Calculations on Mo₂TiSi₃ [Amm2, orthorhombic] with MS1 yield a volume per atom of 14.2 Å^3/atom.

With optB86b-vdW, we obtain for ordered Sn₀.₃₇₅Ge₀.₆₂₅ [R3m, rhombohedral] a computed band gap Eg of 0.00 eV.

Calculations on AuRh₃ [P6̄m2, hexagonal] (lattice parameters set to IrRh₃ values) with PBEsol yield a phonon-limited basal-plane resistivity at 300 K of 14.86 μΩ·cm, a ρph(300 K) along c of 16.05 μΩ·cm, an electron-phonon coupling strength λ of 0.529 and an average distance an electron travels between collisions at 300 K of 3.736 nm.

Calculations on Na3InP2 [Ibam] (-2% biaxial strain in the (001) plane) with PET-OMat-S (machine-learned potential) yield a volume per atom of 25.0 Å^3/atom. When unstrained Na3InP2 (P21/c) is measured, the volume is 22.15 Å³/atom (diffraction).

Calculations on NbRu₂ [Fd3̄m, cubic] with PBEsol yield a Hill-averaged Poisson ratio of 0.326, a polycrystalline longitudinal sound velocity of 6.298 km/s, a transverse sound velocity vt of the polycrystalline aggregate of 3.197 km/s and a θD^el of 431.1 K.

With PBEsol, we obtain for Ru₂Mo₃N₅ [P6̄m2, hexagonal] a volume per atom of 10.0 Å^3/atom.

Calculations on TaMoRu3Co3 [P4mm] with PBEsol yield a lowest q = 0 optical phonon frequency ν_opt (minus sign if imaginary) of 127.6 cm⁻¹, a phonon-limited basal-plane resistivity at 300 K of 14.03 μΩ·cm, a ρph(300 K) along c of 23.27 μΩ·cm, an electron-phonon coupling strength λ of 0.333 and an average distance an electron travels between collisions at 300 K of 6.552 nm.

Calculations on ordered Rb₂S₀.₅Se₀.₅ [P4/mmm, tetragonal] ((001) in-plane biaxial strain of +1%, no out-of-plane cell relaxation) with r2SCAN (remark: without LO-TO splitting) yield a highest optical phonon frequency at Γ of 153 cm⁻¹.

Calculations on RhPt₂Si [C2/m, monoclinic] with r2SCAN yield a volume per atom of 14.3 Å^3/atom.

Calculations on PbTiO3 [P21/m] (+1.5% biaxial strain in the (100) plane) with r2SCAN-L yield a computed direct band gap of 3.153 eV.

With PBEsol, we obtain for Hf₂V₄CN₅ [P3m1, trigonal] a lowest q = 0 optical phonon frequency ν_opt (minus sign if imaginary) of 91.52 cm⁻¹.

With HSE06, we obtain for PbSn₂Se₂Te [P3m1, trigonal] (remark: doubtful: it includes the strain energy of another functional's geometry) an enthalpy of formation of -0.41 eV/atom.